We ran LDA on rock-salt TiC and found that its near-Fermi-level density of states (DOS, window half-width ≈ 0.4 eV) is 0.164 states/eV per atom.
We ran GGA-PBE on a (110)-oriented surface of MgO (slab thickness = 10.4 Å) and found that its electron affinity χ is 2.5 eV. When MgO (Fm-3m) is measured, the electron affinity is 1 eV.
When cubic Ba₂CoWO₆ (space group Fm3̄m) is calculated with GGA-PBE, the highest spin magnetic moment among all atomic sites is 2.684 μ_B. Experiment gives it an ordered moment of 2 μB (for Co, at 2 K, by neutron diffraction, on a powder).
We ran GGA-PBEsol on a neutral Cd vacancy in MgCdZn2S4 (space group Amm2) (32-atom cell) and found that its average outward displacement of the defect's nearest neighbors is -0.161 Å and its maximum atomic displacement in the host lattice is 0.167 Å.
We ran LAK on a (001)-oriented surface of wolframite InNbO₄ (slab thickness = 10.3 Å) and found that its electron affinity χ is 3.8 eV.
We ran GGA-PBE on a neutral arsenic monovacancy (next to 3 Ga and 1 In) in monoclinic InGaPAs (space group Cm) (36-atom host supercell) and found that its calculated maximum bandgap in the neighbourhood of the Fermi energy is 0.360 eV and its calculated ε(lowest unoccupied) − ε(highest occupied) is 0.000 eV.
When Sc substituting for Ti (site 3 of 3) in Ti3PtSi4 (space group Pm) (1 in 12) is calculated with MACE-MPA-0 (machine-learned potential), the ΔE_sub is 0.1 eV.
When a (110)-oriented surface of Pd (slab thickness = 12.5 Å) is calculated with GGA-PBE, the nearest-neighbor distance averaged over all atoms is 2.737 Å, the film thickness (nucleus to nucleus) is 10.98 Å and the separation of the closest pair of atoms is 2.710 Å.
We ran r²SCAN on a (010)-oriented surface of orthorhombic CoNiGeSi (space group Pmc2₁) (slab thickness = 17.4 Å) (remark: doubtful: it includes the strain energy of another functional's geometry) and found that its surface formation energy is 2.3 J m-2.
When a neutral titanium-on-cobalt antisite defect in cubic TiNbCo₄ (space group F4̄3m) (pure-element reservoirs, 24-atom supercell) is calculated with r²SCAN (remark: doubtful: it includes the strain energy of another functional's geometry), the ΔEf is -0.1 eV.
When the (11-20) surface of In2GaSb3 (space group P3m1) (9.0 Å film) is calculated with AM05, the electron affinity χ is 3.7 eV.
We ran RPBE on triclinic Mn₄Al₁₁ and found that its highest spin magnetic moment among all atomic sites is 0.755 μ_B.